Calculated properties

| formula | symmetry | system | functional | remark | result | measured |
|---|---|---|---|---|---|---|
| Na2HfTe3 | C2/m | - | r2SCAN+rVV10 | - | bulk elastic modulus 32 GPa | - |
| tetragonal LiAg3Cu4Al8Te16(101) slab | I-4, #82 | - | DFT (r2SCAN) | may be polar | surface energy per unit area 0.54 J m-2 | - |
| monoclinic RuSi31B16P16 | C2, #5 | - | DFT (r2SCAN) | - | ΔE_f -0.19 eV per atom | - |
| Mn2FeB2 | P4/mbm | - | DFT (r2SCAN) | - | minimum site-exchange energy of two unlike atoms 0.43 eV | - |
| rhombohedral ordered Mg0.5Hg0.5Te | R3m, #160 | v_Hg^0, in the mercury-rich limit | r2SCAN+rVV10 | - | formation energy E_f 1.82 eV | - |
| triclinic WO3 | P-1 | - | r2SCAN+rVV10 | - | mean atomic volume 12.8 Å^3/atom | volume = 13.19 Å³/atom (diffraction) |
| monoclinic Sc5Co2 | C2/c, #15 | - | DFT (r2SCAN) | - | bulk elastic modulus 75 GPa | - |
| double perovskite Ca2CrTaO6 | - | - | r2SCAN+U | - | theoretical density 5.92 g/cm3; energy relative to competing phases -28 meV atom⁻¹ | - |
| Mg8ZnN6 | P63/mcm | (11-20) surface | DFT (r2SCAN) | - | ionization potential 3.32 eV | - |
| monoclinic Sn3WO6 | C2/c, #15 | - | r2SCAN+rVV10 | - | bulk elastic modulus 30 GPa | - |
| orthorhombic Sr2BeO3 | Cmce, #64 | - | r2SCAN+rVV10 | - | mean atomic volume 13.1 Å^3/atom | - |
| SrHfO3 | Pnma | - | hybrid DFT (HSE06) | - | calculated smallest direct band-gap energy E_g,dir 5.88 eV | SrHfO3 (Pnma): band gap = 6.1 eV (film, spectroscopic ellipsometry) |
| monoclinic Tl3LaO6(10-2) slab | P21/m, #11 | - | DFT (r2SCAN) | may be polar | surface energy per unit area 0.92 J m-2 | - |
| tetragonal NbCuAl2(111) slab | P4/mmm, #123 | - | DFT (r2SCAN) | - | WF 4.53 eV | - |
| tetragonal La3Cu2 | I4/mmm, #139 | - | DFT (r2SCAN) | - | theoretical density 6.70 g/cm3; energy relative to competing phases 45 meV atom⁻¹; cohesive energy E_c 4.01 eV per atom; electronic DOS g(E_F) 0.88 per eV per atom | - |
| Cd3ZnS4 | P-43m | - | r2SCAN+rVV10 | - | net spin moment 0.00 μB per atom | - |